First-principles data

[rVV10] perovskite NdGaO₃: longitudinal speed of sound = 6.03 km/s, transverse speed of sound = 3.23 km/s, Debye temperature = 464 K; vs experimental value: Debye temperature 514.2 K (77 K, from elastic constants, ultrasonic elastic constants)
[vdW-DF2] La2S3 [Pnma]: longitudinal speed of sound = 4.69 km/s, transverse speed of sound = 2.46 km/s, Debye temperature = 272 K; vs experimental value: Debye temperature 317 K (α)
[revPBE+D3] Fe2P-type Pd₂Si: longitudinal speed of sound = 5.48 km/s, transverse speed of sound = 2.55 km/s, Debye temperature = 348 K; vs experimental value: Debye temperature 337 K (calorimetric, low-temperature specific heat)
[LAK] C15 HfZn₂ [No. 227]: longitudinal speed of sound = 4.63 km/s, transverse speed of sound = 2.74 km/s, Debye temperature = 352 K; vs experimental value: Debye temperature 289 K (calorimetric, low-temperature thermal measurement)